{"formula": "WTeSe", "sg": "P63mc", "xc": "r²SCAN+D4", "volume per atom [Å³/atom]": 23.2}
{"formula": "PtK₂F₆", "sg": "P3̄m1", "xc": "r²SCAN", "net spin moment [Bohr magnetons per atom]": 0.00}
{"formula": "Ga₂Mn₆NbGe₄", "sg": "P6/mmm", "xc": "PBE", "volume per atom [Å³/atom]": 14.1}
{"formula": "Ba₃Ge₂O₄Te₃", "sg": "R3m", "xc": "r²SCAN+rVV10", "formation energy from the elements [eV/atom]": -2.04}
{"formula": "Bi₂RhU₂", "sg": "Pn3̄m", "xc": "r²SCAN+D4", "mass density [g/cm3]": 11.55, "energy above the lowest-energy combination of other phases [meV/atom]": 40, "density of states at the Fermi level [per eV per atom]": 0.55}
{"formula": "MnCeO₃", "sg": "Pnma", "xc": "r²SCAN", "mass density [g/cm3]": 6.66, "energy of cohesion [eV/atom]": 6.12, "density of states at the Fermi level [per eV per atom]": 0.765}
{"formula": "SrZrO3", "sg": "Imma", "xc": "HSE06", "net spin moment [Bohr magnetons per atom]": 0.00}
{"formula": "KB₅C", "sg": "Pmc2₁", "xc": "PBE", "volume per atom [Å³/atom]": 10.1}
{"formula": "Th3NbInSn4", "sg": "Cmcm", "xc": "r²SCAN", "energy above the lowest-energy combination of other phases [meV/atom]": 30, "density of states at the Fermi level [per eV per atom]": 0.54}
{"formula": "NbCrO₄", "sg": "Cmmm", "xc": "r²SCAN+U+rVV10", "calculated smallest direct gap [eV]": 0.95, "expt.": "NbCrO4 (alloy, P42/mnm): band gap = 2.39 eV (UV-vis diffuse reflectance)"}
{"formula": "BaAl2Si2", "sg": "Pnma", "xc": "r²SCAN+D3", "net spin moment [Bohr magnetons per atom]": 0.00}
{"formula": "SrCO₃", "sg": "P2₁/m", "xc": "r²SCAN", "modulus of rigidity [GPa]": 29, "elastic modulus (E) [GPa]": 75, "expt.": "SrCO3 (strontianite (aragonite type), Pnma): shear modulus = 32 GPa (single crystal, 298 K, from single-crystal stiffnesses, Brillouin spectroscopy)"}
{"formula": "Cr₂Li₅As₄", "sg": "I4̄", "xc": "PBE", "net spin moment [Bohr magnetons per atom]": 0.45}
{"formula": "BaCoF6", "sg": "R-3m", "xc": "r²SCAN+U", "mass density [g/cm3]": 4.75, "energy above the lowest-energy combination of other phases [meV/atom]": -88}
{"formula": "GaNiPr₂O₆", "sg": "P1̄", "xc": "r²SCAN", "formation energy from the elements [eV/atom]": -2.66}
{"formula": "CdAg₂O₄", "sg": "P1̄", "xc": "r²SCAN", "net spin moment [Bohr magnetons per atom]": 0.00}
{"formula": "FeBaF₄", "sg": "Cmc2₁", "xc": "r²SCAN", "volume per atom [Å³/atom]": 15.1, "expt.": "volume = 15.33 Å³/atom (diffraction)"}
{"formula": "AgLuS₂", "sg": "I4₁md", "xc": "r²SCAN+rVV10", "calculated bandgap energy [eV]": 1.30}
{"formula": "O′3-Ni₂Na₃SbO₆", "xc": "r²SCAN", "largest site-resolved magnetic moment [μB]": 1.64, "volume magnetization μ0M [T]": 0.00, "E(lowest non-FM order) − E(FM) [meV per magnetic atom]": -3}
{"formula": "Gd3C2F", "sg": "P-3m1", "xc": "r²SCAN", "remark": "the magnetic order is undecided", "net spin moment [Bohr magnetons per atom]": 3.50}
{"formula": "SnOsK₂H₆", "sg": "Fm3̄m", "xc": "r²SCAN", "calculated bandgap energy [eV]": 0.95}
{"formula": "Th2I5BrCl2", "sg": "P1", "xc": "HSE06", "calculated bandgap energy [eV]": 2.92}
{"formula": "phase III Na₂SO₄", "xc": "PBE", "formation energy from the elements [eV/atom]": -1.79, "expt.": "formation enthalpy = -330.9 kcal/mol, or -2.0499 eV/atom (III, 298 K)"}
{"formula": "NaEuO2", "sg": "I41/amd", "xc": "PBEsol", "Hubbard-I promotion energy of an f electron into empty conduction states [eV]": 7.7}